Simulation summary

According to r2SCAN0, monoclinic NiPS3 [C2/m] (+0.75% biaxial strain parallel to (001)) has a net moment of 0.0 μB/atom.
At the PBEsol level, orthorhombic ZrVN2 [Imm2] shows a net moment of 0.2 μB/atom.
According to PBEsol, TiTaCo8Cu2 [R3m] has a net moment of 0.5 μB/atom.
At the r²SCAN level, double perovskite Sr2NiMoO6 [I4/m] (+2% axial strain in the [100] direction) shows a net moment of 0.2 μB/atom.
According to PBE+D2, NiPd [P-6m2] has a net moment of 0.5 μB/atom.
As measured, BiFeO3 (perovskite) has a saturation moment per atom of 0.01 μB (in a saturating field, 5 K, weak ferromagnetism of canted antiferromagnet, epitaxial film, SQUID magnetometry). According to r²SCAN, rhombohedral BiFeO3 [R3m] (pressure: 8 GPa) has a net moment of 0.8 μB/atom.
According to PBEsol, fcc CrH2 (remark: not the ground state; doubtful) has a net moment of 0.2 μB/atom.
According to PBE+U, hexagonal SrMnGe3O9 [P-6c2] has a net moment of 0.0 μB/atom.
At the LDA level, trigonal MnFe5Se6 [P-3m1] (-1.2% biaxial strain parallel to (0001)) shows a net moment of 0.2 μB/atom.
At the PBE level, rhombohedral BiRuFe2O6 [R3] shows a net moment of 0.1 μB/atom.
At the PBEsol level, double perovskite Ba2YbRuO6 (remark: doubtful: the smearing may have much effect on the result; 4f moments left out) shows a net moment of 0.3 μB/atom.
At the RPBE level, cubic Fe2Ni [Fm-3m] shows a net moment of 2.2 μB/atom.
At the PBE level, Ba2FeSnO6 [P4/mmm] (-0.75% uniaxial strain along [001]) shows a net moment of 0.4 μB/atom.
According to PBEsol, cubic NiCd3 [Pm-3m] (in the unit cell of PdCd3) has a net moment of 0.0 μB/atom.
At the PBE+U level, monoclinic Mn2Ti2Sb2O11 [C2/m] shows a net moment of 0.4 μB/atom.
According to PBEsol, ScCrFeCoO6 [R3] (+2.25% shear strain between [1-100] and [0001]) has a net moment of 0.8 μB/atom.
According to optB86b-vdW, trigonal Co2Ag2AlAs [P3m1] (+4.5% axial strain in the [0001] direction) (remark: doubtful) has a net moment of 0.0 μB/atom.
At the PBE level, tetragonal SrCaRu2O6 [I-42m] (-0.5% biaxial strain parallel to (001)) shows a net moment of 0.4 μB/atom.
According to PBE, monoclinic Ti3Cr2N5 [C2/m] (+0.8% biaxial strain parallel to (010)) has a net moment of 0.4 μB/atom.
At the AM05 level, hexagonal Cu2NiSe3 [P-6m2] shows a net moment of 0.0 μB/atom.
According to r²SCAN, CsCl-type MnPd (remark: not the ground state) has a net moment of 2.3 μB/atom.
According to PBE, a two-dimensional structure of VSe2 (+1.5% uniaxial strain along the shortest lattice vector) (remark: doubtful) has a net moment of 0.2 μB/atom.
At the PBE level, hexagonal Fe3SSe2 [P63/mmc] (remark: doubtful) shows a net moment of 0.1 μB/atom.
According to WC, orthorhombic Fe2Co3PdNi2 [Pmm2] has a net moment of 1.5 μB/atom.
At the PBE level, monoclinic RuCo [C2/m] shows a net moment of 0.5 μB/atom.
Experimentally, Ni3Fe (Pm-3m) has a saturation moment per atom of 1.183 μB (magnetic induction). At the PBEsol level, L12 Ni3Fe shows a net moment of 1.2 μB/atom.
According to PBEsol, tetragonal CrFe4B2Si [I4/mcm] has a net moment of 0.7 μB/atom.
According to PBE+U, hexagonal LiEuSn [P63mc] has a net moment of 2.4 μB/atom.
At the PBE+U level, tetragonal V2TeO6 [P42/mnm] shows a net moment of 0.0 μB/atom.
At the LDA (VWN) level, trigonal Co2Pd [P-3m1] (-1% biaxial strain parallel to (0001)) shows a net moment of 1.2 μB/atom.
At the rev-vdW-DF2 level, orthorhombic Mn5FeSn2 [Amm2] (+2.4% (010) biaxial strain, out-of-plane dimension fixed) shows a net moment of 1.4 μB/atom.
At the PBE+U level, hexagonal Gd2Mn12As7 [P-6] shows a net moment of 0.6 μB/atom.